Task: estimate the MACE-MPA-0 (machine-learned potential) result for Co2PBr (space group P-6m2, No. 187) (biaxial ε_∥ = -1.5%, (0001) plane) (remark: without LO-TO splitting).
Answer: highest optical phonon frequency at Γ 269 cm⁻¹

Q: What does PBEsol give for TiCaN2 (space group P-6m2, No. 187) (remark: doubtful)?
A: The density of states within about 0.2 eV of the Fermi energy is 0.061 states/eV per atom.

Task: estimate the LDA result for SnGe3SSe3 (space group Pm).
Answer: orientationally averaged effective hole mass (harmonic average) 0.302 mₑ, VRH shear modulus G 26.50 GPa, Young's modulus (Voigt–Reuss–Hill average) 65.72 GPa and Poisson's ratio (Voigt–Reuss–Hill average) 0.240

Q: What does TASK give for GeZr2SiO8 (space group Cmm2, No. 35)?
A: The calculated bandgap energy is 3.79 eV.

Task: estimate the PBE result for Na2Se (space group P6_3/mmc, No. 194).
Answer: calculated bandgap energy 1.10 eV

Task: estimate the PBE result for AgInB2C2 (space group P-3m1).
Answer: calculated bandgap energy 0.00 eV

Q: What does PBEsol give for Cd4Zn3SeTe6 (space group Cm, No. 8)?
A: The calculated bandgap energy is 0.71 eV.

Task: estimate the PET-OMat-S (machine-learned potential) result for PdCoFe4 (space group Pm, No. 6).
Answer: mean atomic volume 12.4 Å³/atom

Q: What does LDA give for tetragonal PbTiO3 (space group P4mm)?
A: The mean atomic volume is 12.0 Å³/atom.
Experimentally, PbTiO3 (P4mm) has a volume of 12.66 Å³/atom (90 K, diffraction).

Task: estimate the revPBE result for rock-salt PtH.
Answer: mean atomic volume 9.3 Å³/atom

Q: What does PBE give for WTa2ZrC4 (space group Cmmm, No. 65) ((010)-plane biaxial strain: +3%, cell clamped out of plane)?
A: The density of states within about 0.2 eV of the Fermi energy is 0.337 states/eV per atom, the energy relative to the unstrained structure is 46.39 meV per atom and the mean biaxial stress (tension positive) is 20.40 GPa.

Task: estimate the r2SCAN result for Ba2Si (space group Fm-3m, No. 225).
Answer: mean atomic volume 43.0 Å³/atom

Q: What does GW (G0W0@PBE) give for Al2GaAs3 (space group I-4m2, No. 119) (biaxial ε_∥ = -2%, (001) plane)?
A: The calculated lowest direct bandgap is 2.087 eV.

Task: estimate the PBE result for NaCl-type LiH (ε_[110] = +3%, uniaxial).
Answer: wavenumber of the lowest-lying optical phonon at the Brillouin zone centre (negative if imaginary) 522.5 cm⁻¹

Task: estimate the PBEsol result for ZrHfO4 (space group Pmmn, No. 59) (remark: doubtful: the differences between the cells may be largely numerical noise or rounding).
Answer: conduction-band effective mass 0.89 mₑ

Task: estimate the PBEsol result for SiGe (space group P3m1, No. 156) (ε_[0001] = +1.5%, uniaxial).
Answer: wavenumber of the lowest-lying optical phonon at the Brillouin zone centre (negative if imaginary) 45.39 cm⁻¹

Q: What does PBEsol give for Ge?
A: The compression modulus is 67 GPa.
In the lab, Ge (Fd-3m) shows a bulk modulus of 75 GPa (diamond, 300 K).

Task: estimate the MACE-MPA-0 (machine-learned potential) result for MgZnZr2O6 (space group R3).
Answer: enthalpy of formation -2.93 eV atom⁻¹

Task: estimate the PBEsol result for Co2RhRu (space group P3m1, No. 156) (biaxial ε_∥ = -1.5%, (0001) plane).
Answer: strain along the (0001) plane normal 1.037 %

Q: What does PBE give for Re6IrPd (space group P-6m2)?
A: The ρ_calc is 19.85 g/cm³, the average nearest-neighbour interatomic distance is 2.698 Å, the length of lattice vector a is 5.567 Å, the lattice parameter c is 4.412 Å and the average distance from the Re site to its 12 nearest neighbors is 2.751 Å.

Q: What does PBEsol give for CuCdS2 (space group C2/m) (on the lattice of CuZnS2)?
A: The density of states within about 0.2 eV of the Fermi energy is 0.314 states/eV per atom and the Fermi velocity averaged over the Fermi surface is 5.820 10⁵ m/s.

Task: estimate the LDA result for Cr2CaPAs (space group I4mm, No. 107).
Answer: net magnetic moment μ 0.49 Bohr magnetons per atom

Q: What does r2SCAN give for ThRu2 (space group Fd-3m) (+2% biaxial strain in the (001) plane)?
A: The wavenumber of the lowest-lying optical phonon at the Brillouin zone centre (negative if imaginary) is 32.71 cm⁻¹.

Task: estimate the PBEsol+SOC result for Ga6P5As (space group P-4m2) (+1% uniaxial strain along [100], other dimensions held).
Answer: calculated bandgap energy 1.27 eV